Simulation summary

PET-OMat-S (machine-learned potential) predicts that Zn4SSe3 (space group Pmn21) has a formation energy of -0.73 eV per atom.
r²SCAN gives HfVW2N2 (space group No. 38) a volume of 12.6 Å³ per atom.
LDA gives V4TiC5 (space group No. 166) (at p = 1.5 GPa) a density of states within about 0.2 eV of the Fermi level of 0.429 states/eV per atom.
r²SCAN gives ScSi2 (space group Cmcm) a formation energy of -0.51 eV per atom.
PBEsol predicts that YSc3Sb3Te (space group No. 71) (Immm atomic arrangement with 42% mixed pairs) has a formation energy of -1.10 eV per atom.
MACE-MPA-0 (machine-learned potential) gives Ti3RuZn2 (space group No. 123) an elastic constant C44 of 82.11 GPa, a Poisson's ratio (Hill average) of 0.295, a longitudinal speed of sound in a polycrystal of 5.667 km/s, a transverse speed of sound in a polycrystal of 3.058 km/s and an elastic Debye temperature of 410.3 K.
optB88-vdW gives COTe (space group No. 160) (at p = 0.5 GPa) a hole mass (harmonic mean over directions) of 1.346 m_e.
r2SCAN+rVV10 predicts that C4H16B5NO11 (space group No. 1) ((001) plane strained biaxially by +1.5%) (remark: doubtful: the cell isn't fully relaxed) has an electron effective mass of 0.71 electron masses.
r²SCAN gives In2B2PAsSb2 (space group No. 38) a density of 5.553 g/cm³, a mean distance to the nearest neighbour of 2.231 Å, a lattice constant a of 4.000 Å, a lattice constant b of 6.582 Å, a lattice constant c of 13.65 Å and a mean distance from the B site to its 4 nearest neighbours of 2.188 Å.
PET-OMat-S (machine-learned potential) gives LaMnGe (space group No. 129) (ε_[001] = -1%, uniaxial) a volume of 21.9 Å³ per atom.
PBEsol predicts that antifluorite Mg2C (ε_[111] = +2%, uniaxial) has a volume of 13.4 Å³ per atom.
Experimentally, Cu2ZnGeSe4 (I-42m) has a volume of 21.73 Å³/atom (diffraction). HISS+SOC predicts that stannite-type Cu2ZnGeSe4 has a volume of 21.8 Å³ per atom.
HSE06+D3 gives BiSF (space group No. 156) (remark: doubtful: it relaxed to a cell whose proportions differ from the given one's by over 8%) a volume of 21.5 Å³ per atom.
Experimentally, C18H8B2N4O4 (P-1) at ambient pressure has a volume of 11.64 Å³/atom (173 K, diffraction). r2SCAN+D3(BJ) gives C18H8B2N4O4 (space group P-1) (at 3 GPa) a volume of 9.5 Å³ per atom.
LDA gives Rb2MnCl6 (space group No. 225) (tetrahedral spin order) a largest spin moment on one atom of 2.685 μB and an energy relative to the parallel start of -11.34 meV per Mn atom.
LDA gives AuCu2Al (space group No. 123) a formation energy of -0.25 eV per atom.
PBEsol+DMFT gives SnV2S5Te (space group No. 156) ((0001) plane strained biaxially by +0.5%) a largest lasting moment of a d shell in the paramagnet of 0.670 μB, a largest instantaneous moment of a d shell of 1.912 μB and a mass enhancement of the quasiparticles of 1.618.
PBEsol0 gives Hg3SeTe2 (space group No. 9) a computed band gap of 0.61 eV.
PET-OMat-S (machine-learned potential) gives Ag2SnSbSe4 (space group No. 10) a volume of 23.9 Å³ per atom.
PBEsol gives Ti4ReSe8 (space group No. 12) a density of 6.661 g/cm³, a mean distance to the nearest neighbour of 2.499 Å, a lattice constant a of 11.76 Å, a lattice constant b of 7.044 Å, a lattice constant c of 8.399 Å and a β of the conventional cell of 133.7 °.
r²SCAN gives URh2Ga2 (space group No. 69) (remark: doubtful) a bulk modulus of 129 GPa.
SevenNet-0 (machine-learned potential) gives MgSc2Fe (space group No. 123) a volume of 19.7 Å³ per atom.
rVV10 gives Pd2S3 (space group No. 166) (remark: without LO-TO splitting) a highest zone-center phonon of 283 cm⁻¹.
SevenNet-0 (machine-learned potential) gives Y3Zn2Ga (space group No. 164) a formation energy of -0.48 eV per atom.
HSE06+D3 predicts that C2H4N2S2 (space group P21/c) has a volume of 12.6 Å³ per atom.
LDA (VWN) gives LaAg2Si2 (space group No. 139) a density of states within about 0.2 eV of the Fermi level of 0.268 states/eV per atom.
rVV10 gives 1T-PtS2 (space group P-3m1) (+2% biaxial strain in the (10-10) plane) an energy relative to the unstrained cell of 4.758 meV/atom and a mean in-plane stress, positive in tension of 2.193 GPa.
PBEsol+U gives BaZrSn2O6 (space group No. 99) a computed smallest direct gap of 2.618 eV.
PBEsol gives ordered CdMnS0.5Se1.5 (space group No. 1) (ε_[001] = +1.2%, uniaxial) an electron effective mass of 0.20 electron masses.
r²SCAN predicts that HfAgZn6 (space group No. 123) has a lattice constant a of 4.149 Å, a lattice constant c of 7.142 Å, a density of 9.166 g/cm³ and a mean distance to the nearest neighbour of 2.718 Å.
MACE-MPA-0 (machine-learned potential) predicts that Y2Ni2CGe2 (space group No. 12) has a lowest optical phonon at the zone centre (negative if imaginary) of 80.95 cm⁻¹.
HSEsol+SOC gives Zn2InP2 (space group No. 139) a computed band gap of 0.00 eV.